{"formula": "zinc germanium dinitride", "sg": "P-6m2", "case": "on the lattice of ZnSiN2", "xc": "PBEsol", "mean nearest-neighbour distance [angstrom]": 1.916, "average nearest-neighbor distance at the 5-coordinate Ge site [angstrom]": 1.992}
{"formula": "hcp Ru", "sg": "P63/mmc", "xc": "PBEsol", "remark": "without LO-TO splitting", "highest Γ-point phonon frequency [cm-1]": 268}
{"formula": "wurtzite AlP", "sg": "P63mc", "xc": "GFN1-xTB (tight binding)", "volume [Å³ per atom]": 21.5}
{"formula": "SiSbAsO7", "sg": "P63", "case": "at 10 GPa", "xc": "SevenNet-l3i5 (machine-learned potential)", "volume [Å³ per atom]": 12.6}
{"formula": "NaCl-type vanadium(II) oxide", "case": "on the lattice of VN", "xc": "LDA", "magnetization M [Bohr magnetons per atom]": 0.00}
{"formula": "Sr5OSe4", "sg": "I4/mmm", "xc": "PBEsol", "hole conductivity effective mass (directional harmonic mean) [m_e]": 0.448}
{"formula": "ordered WS0.5Se1.5", "sg": "P3m1", "case": "+0.5% uniaxial strain along [1-100]", "xc": "HSE06@PBE", "theoretical bandgap [eV]": 1.22}
{"formula": "Na3LiBr4", "sg": "P-43m", "xc": "MACE-MPA-0 (machine-learned potential)", "frequency of the lowest Γ-point optical mode (negative values denote imaginary frequencies) [cm-1]": 40.83}
{"formula": "Sn2BiTaO6", "sg": "R-3", "xc": "MACE-MPA-0 (machine-learned potential)", "remark": "without LO-TO splitting", "highest Γ-point phonon frequency [cm-1]": 700}
{"formula": "MgZnSn2O6", "sg": "R3", "case": "at 6 GPa", "xc": "r2SCAN", "effective mass of electrons [m_e]": 0.28}
{"formula": "PbGeSiN4", "sg": "Pm", "case": "on the lattice of SnGeSiN4", "xc": "PBE", "remark": "doubtful", "hole conductivity effective mass (directional harmonic mean) [m_e]": 1.360}
{"formula": "ordered Mg0.5Zn0.5O", "sg": "R3m", "case": "-1.6% biaxial strain in the (0001) plane", "xc": "PBE", "length of lattice vector a [angstrom]": 3.218, "length of lattice vector c [angstrom]": 16.08, "density [g/cc]": 4.202, "mean nearest-neighbour distance [angstrom]": 1.978, "shortest bond length from O to its first coordination sphere [angstrom]": 1.967, "largest O–ligand distance in the first coordination shell [angstrom]": 1.998}
{"formula": "FePO4", "sg": "Cmcm", "xc": "PBEsol", "remark": "not the ground state", "density [g/cc]": 3.875, "mean nearest-neighbour distance [angstrom]": 1.603, "length of lattice vector a [angstrom]": 5.269, "lattice parameter b [angstrom]": 7.808, "length of lattice vector c [angstrom]": 6.283, "average nearest-neighbor distance at the 6-coordinate Fe site [angstrom]": 2.029, "expt.": "density = 3.86 g/cm³ (ε, orthorhombic, CrVO4 type, 298 K, average of several determinations, X-ray crystal structure), a = 5.231, b = 7.774, c = 6.333 Å (neutron powder diffraction, on the paper's own axes)"}
{"formula": "ZrRuC", "sg": "P-62m", "case": "-2.4% biaxial strain in the (11-20) plane", "xc": "PET-OMat-S (machine-learned potential)", "energy relative to the unstrained structure [meV per atom]": 22.35, "average of the two in-plane principal stresses (tension taken as positive) [GPa]": -11.71}
{"formula": "IrPt2NiSi4", "sg": "Pm", "xc": "SevenNet-0 (machine-learned potential)", "remark": "without LO-TO splitting", "highest Γ-point phonon frequency [cm-1]": 342}
{"formula": "Ti3TaSi4", "sg": "Pmmm", "xc": "PBEsol", "length of lattice vector a [angstrom]": 3.557, "lattice parameter b [angstrom]": 4.310, "length of lattice vector c [angstrom]": 7.555, "density [g/cc]": 6.263, "mean nearest-neighbour distance [angstrom]": 2.586, "shortest bond length from Ta to its first coordination sphere [angstrom]": 2.622}